Compound  Symmetry  Case  Method  Remark  Result  experiment
BaMgZnGa<sub>2</sub>  F222, orthorhombic  -  MACE-MPA-0 (machine-learned potential)  -  transverse speed of sound in a polycrystal 2.136 km/s; elastic Debye temperature 242.9 K  -
La<sub>4</sub>Y<sub>2</sub>Si<sub>3</sub>Se<sub>3</sub>  C2/m, monoclinic  -  optB88-vdW  doubtful: it includes the strain energy of another functional's geometry  energy of formation -1.38 eV per atom  -
La4Bi3Te  Fmmm  -  HSE06  -  density of states within about 0.4 eV of the Fermi level 0.273 states/eV per atom  -
BaPbTi2O6  Amm2  -  r²SCAN  -  hole mass (harmonic mean over directions) 0.777 m_e  -
pyrite-type platinum pernitride  -  -  HSE06  -  computed smallest direct gap 2.933 eV; hole mass (harmonic mean over directions) 0.288 m_e  -
Sc<sub>4</sub>CdCu<sub>2</sub>Zn  R-3m, rhombohedral  under biaxial strain of -0.75% in the (0001) plane  HSE06  -  density of states within about 0.2 eV of the Fermi level 0.568 states/eV per atom; energy relative to the unstrained cell 1.171 meV/atom; mean in-plane stress, positive in tension -1.401 GPa  -
MgIrRhAl  F-43m, cubic  +3% biaxial strain in (001), no Poisson relaxation  r²SCAN  -  computed band gap 0.00 eV  -
Sc<sub>3</sub>Ni<sub>2</sub>Si<sub>4</sub>  C2/m, monoclinic  -  GGA-PBEsol  -  computed band gap 0.00 eV  -
TeSe<sub>3</sub>O<sub>8</sub>  Pm, monoclinic  [010] axis strained uniaxially by -1%  r2SCAN+D3(BJ)  -  longest distance from Se to its first shell of neighbours 1.818 Å; mean transverse strain 0.173 %  -
MgPdGa  I4mm, tetragonal  -  GGA-PBEsol  -  lowest optical phonon at the zone centre (negative if imaginary) 142.7 cm⁻¹  -
SnGe5S3Te3  Cm  -  GGA-PBEsol  doubtful: the gap is so narrow that the bands may be crossed or inverted  computed band gap 0.05 eV  -
ScSe3  Cmcm  -  r2SCAN+D3(BJ)  -  lattice constant a 3.785 Å; lattice constant b 23.39 Å; lattice constant c 3.786 Å; density 5.586 g/cm³; mean distance to the nearest neighbour 2.737 Å; shortest distance from Sc to its first shell of neighbours 2.797 Å  -
manganese telluride  F-43m, cubic  under biaxial strain of -0.75% in the (111) plane  r²SCAN  -  largest spin moment on one atom 4.510 μB; orbital moment of the most magnetic element 0.012 μB; energy relative to the unstrained cell 0.773 meV/atom; mean in-plane stress, positive in tension -0.509 GPa  unstrained MnTe (NiAs type, P63/mmc): ordered moment 5 μB (for Mn)
manganese thiogallate  P-3m1, trigonal  -  HSE06  not the ground state; doubtful  computed band gap 0.96 eV  MnGa2S4 (I-4): band gap 3.75 eV (single crystal, along c, spectroscopic ellipsometry)
bismuth diselenide  C2/m, monoclinic  -  rMS-RPBEl  -  hole mass (harmonic mean over directions) 0.234 m_e  -
Co<sub>3</sub>Pt<sub>4</sub>Cu<sub>5</sub>  P3m1, trigonal  [11-20] axis strained uniaxially by -0.75%  EAM (force field)  -  energy relative to the unstrained cell 0.286 meV/atom; uniaxial stress, positive in tension -0.976 GPa  -